Calculated properties

BaCuSF [P4/nmm] by r2SCAN => a 4.090 Å, lattice constant c 9.067 Å [experiment: a = 4.123, c = 9.033 Å]
B27 FeB by vdW-DF2 => a 5.568 Å, lattice parameter b 2.960 Å, lattice constant c 4.049 Å [experiment: a = 5.502, b = 2.948, c = 4.06 Å (300 K, diffraction, on the paper's own axes)]